Crystal	Space group	Case	Method	Remark	Result	experiment
AgNCO	Cmcm	+1% biaxial strain in the (100) plane	r²SCAN+D3(BJ)	-	lowest optical phonon frequency at Γ (imaginary shown as negative) 24.96 1/cm	-
Ag3Cs3P2	R-3m	-	DFT (PBEsol)	-	lowest optical phonon frequency at Γ (imaginary shown as negative) 43.36 1/cm; one-third of the trace of the high-frequency dielectric tensor 7.242; static refractive index n(0) averaged over directions 2.691	-
nickel monogermanide	Pmmn	-	DFT (r2SCAN)	-	lowest optical phonon frequency at Γ (imaginary shown as negative) 95.67 1/cm; electron-phonon coupling parameter 0.233; conduction-electron mean free path at 300 K 11.61 nm	-
trinickel silicide	Pm-3m	-	hybrid DFT (HSE06)	-	lowest optical phonon frequency at Γ (imaginary shown as negative) 207.8 1/cm	-
α-Ga2O3	R-3c	-3.6% biaxial strain in the (10-10) plane	DFT (PBEsol)	-	lowest optical phonon frequency at Γ (imaginary shown as negative) 157.5 1/cm; one-third of the trace of the high-frequency dielectric tensor 4.346; static refractive index n(0) averaged over directions 2.085	Ga2O3 (R-3c): refractive index = 2.01 (film, 269 nm, at 633 nm, spectroscopic ellipsometry); unstrained Ga2O3 (α, corundum, R-3c): electronic permittivity = 3.69
Pt7CuGe2	Cm	-	DFT (r2SCAN)	-	lowest optical phonon frequency at Γ (imaginary shown as negative) 47.69 1/cm	-
Zr2GeAsTe2	P-4m2	-	rVV10	-	lowest optical phonon frequency at Γ (imaginary shown as negative) 87.13 1/cm	-
IrMoTa2	Fm-3m	-	PET-MAD-S 1.6 (machine-learned potential)	-	lowest optical phonon frequency at Γ (imaginary shown as negative) 118.0 1/cm	-
Al4TaTi3	C2/m	-	DFT (PBEsol)	-	lowest optical phonon frequency at Γ (imaginary shown as negative) 124.7 1/cm; electron-phonon coupling parameter 0.464; conduction-electron mean free path at 300 K 5.381 nm	-
dicobalt silicide	Fm-3m	-1% biaxial strain in the (001) plane	hybrid DFT (HSE06)	doubtful	lowest optical phonon frequency at Γ (imaginary shown as negative) 203.8 1/cm	-
In3Zr	I4/mmm	+2.4% biaxial strain in the (001) plane, other dimensions held	DFT (r2SCAN)	-	lowest optical phonon frequency at Γ (imaginary shown as negative) 69.58 1/cm	-
ScGdO2	R-3m	at 8 GPa	DFT (r2SCAN)	-	lowest optical phonon frequency at Γ (imaginary shown as negative) 129.9 1/cm	-
eta-AuSn4	Ccce	-1.5% uniaxial strain along [100]	DFT (PBEsol)	-	lowest optical phonon frequency at Γ (imaginary shown as negative) 32.76 1/cm	-
Rb2ZnGeTe4	I-42m	-	DFT (LDA)	-	lowest optical phonon frequency at Γ (imaginary shown as negative) 42.84 1/cm	-
In2Mg	C2/c	-	DFT (PBEsol)	-	lowest optical phonon frequency at Γ (imaginary shown as negative) 25.33 1/cm	-
Cu4ZrMg	F-43m	-	PET-OMat-S (machine-learned potential)	-	lowest optical phonon frequency at Γ (imaginary shown as negative) 103.8 1/cm	-